{"formula": "Ti6CrMn5", "sg": "Cmmm, #65", "xc": "PBEsol", "volume [Å³/atom]": 12.9}
{"formula": "CaCuSb", "sg": "P63/mmc, #194", "xc": "PET-MAD-S 1.6 (machine-learned potential)", "volume [Å³/atom]": 23.4, "lab value": "volume = 23.29 Å³/atom (diffraction)"}
{"formula": "Co5Cu", "sg": "P-6m2, #187", "xc": "HISS", "density of states within about 0.2 eV of the Fermi level [states/eV per atom]": 0.381, "spin polarisation near the Fermi level [%]": -49.72, "largest spin moment on one atom [μB]": 2.110}
{"formula": "ZnMnF6", "sg": "P312, #149", "xc": "vdW-DF-cx", "remark": "doubtful: it includes the strain energy of another functional's geometry", "formation energy [eV/atom]": -2.45}
{"formula": "Cu2HgSnTe4", "sg": "I-4, #82", "xc": "r2SCAN", "reflectance at 589 nm [%]": 36.73, "refractive index at 589 nm": 3.414, "extinction coefficient at 589 nm": 1.450, "refractive index at 193 nm": 1.520, "extinction coefficient at 193 nm": 2.118}
{"formula": "Co3CuAl3", "sg": "R3m, #160", "case": "+1.5% strain applied along the [0001] axis", "xc": "PBEsol", "remark": "doubtful", "mean transverse strain [%]": -0.335}
{"formula": "C3H6MoN2O6", "sg": "P21/m, #11", "case": "at 4.5 GPa", "xc": "G0W0+BSE", "binding energy of the lowest direct exciton [eV]": 2.043, "energy of the lowest bright exciton [eV]": 2.910, "refractive index at 589 nm with excitons": 1.849}
{"formula": "K4NiP2", "sg": "R-3m, #166", "case": "cell parameters taken from K4PtP2", "xc": "HSE06", "largest spin moment on one atom [μB]": 1.180}
{"formula": "BaYCu2Ge2", "sg": "P-3m1, #164", "xc": "HSE06", "remark": "doubtful: it includes the strain energy of another functional's geometry", "formation energy [eV/atom]": -0.61}
{"formula": "Mn4Rh4CoIr3Si4", "sg": "P-43m, #215", "xc": "PBEsol", "magnetic moment [μB/atom]": 1.21}
{"formula": "IrPtNi4Al6", "sg": "I4mm", "xc": "PET-OMat-S (machine-learned potential)", "elastic constant C44 [GPa]": 110.6, "Poisson's ratio (Hill average)": 0.361, "longitudinal speed of sound in a polycrystal [km/s]": 5.356, "transverse speed of sound in a polycrystal [km/s]": 2.499, "elastic Debye temperature [K]": 357.4}
{"formula": "V3NiN", "sg": "Pm-3m, #221", "xc": "r2SCAN", "volume [Å³/atom]": 11.4}
{"formula": "inverse Heusler Fe2CoSi", "sg": "F-43m, #216", "case": "+3% biaxial strain parallel to (001)", "xc": "PBEsol", "magnetic moment [μB/atom]": 1.23, "lab value": "unstrained Fe2CoSi (F-43m): saturation moment per atom = 1.3 μB (polycrystal, 1.8 K, SQUID magnetometry)"}
{"formula": "Pd9Ni2Au", "sg": "P4/mmm, #123", "xc": "PET-OMat-S (machine-learned potential)", "lowest optical phonon at the zone centre (negative if imaginary) [cm⁻¹]": 62.25}
{"formula": "NiSn", "sg": "C2/m, #12", "xc": "r2SCAN", "density [g/cm³]": 8.998, "mean distance to the nearest neighbour [Å]": 2.568, "lattice constant a [Å]": 12.66, "lattice constant b [Å]": 4.100, "lattice constant c [Å]": 5.168, "β of the conventional cell [°]": 102.4}
{"formula": "Mo2Al3", "sg": "I4/mmm", "case": "-1.2% biaxial strain in the (001) plane", "xc": "HISS", "volume [Å³/atom]": 14.8}